First-principles data

We ran mBEEF on PtNi2In4 (R-3m) (+1.5% uniaxial strain along [0001]) and found that its density of states within about 0.2 eV of the Fermi level is 0.518 states/eV per atom.

When NiTa (Pm-3m) is calculated with r2SCAN, the density is 13.98 g/cm³, the mean distance to the nearest neighbour is 2.644 Å, the lattice constant a is 3.053 Å and the mean distance from the Ni site to its 8 nearest neighbours is 2.644 Å.

We ran mBEEF on BaPb2Sc4O9 (R-3m) and found that its formation energy is -3.01 eV/atom.

We ran PET-OMat-S (machine-learned potential) on ordered In0.75Al0.25P0.5Sb0.5 (Amm2) and found that its formation energy is -0.17 eV/atom.

When C4H15B11Br6Si (P-1) is calculated with HSE06+D3, the volume is 13.6 Å³/atom. Experiment gives it a volume of 13.51 Å³/atom (150 K, diffraction).

When Ni4Co3Fe3 (P3m1) is calculated with r2SCAN, the magnetic moment is 1.68 μB/atom. As measured, Ni4Co3Fe3 (alloy, Fm-3m) has a saturation moment per atom of 1.459 μB (saturation magnetisation from 60-300 K extrapolated to 0 K).

When Al10RhCuNi8 (I4/mmm) (+4.5% (001) biaxial strain, out-of-plane dimension fixed) is calculated with PBEsol, the density of states within about 0.4 eV of the Fermi level is 0.456 states/eV per atom, the energy relative to the unstrained cell is 49.30 meV/atom and the mean in-plane stress, positive in tension is 13.16 GPa.

We ran PBEsol on Bi2Ge2O7 (Fd-3m) (uniaxial [001] strain of +2.4%, laterally clamped) and found that its electron effective mass is 0.57 m_e.

When Cu2Ni2IrCo (C2/m) is calculated with rMS-RPBEl, the magnetic moment is 0.51 μB/atom.

When monoclinic hafnium dioxide (P21/c) (strained +4.5% in shear between [010] and [001]) is calculated with PBEsol (remark: doubtful), the hole mass (harmonic mean over directions) is 2.728 m_e.

We ran HSE06+D3(BJ) on C6H2B2Cl2O4 (P-1) (at 4 GPa) (remark: without LO-TO splitting) and found that its highest zone-center phonon is 3323 cm-1.

When SnHgAg2Se4 (Pmn21) is calculated with PBEsol, the volume is 27.4 Å³/atom. In the lab, it shows a volume of 27.13 Å³/atom (diffraction).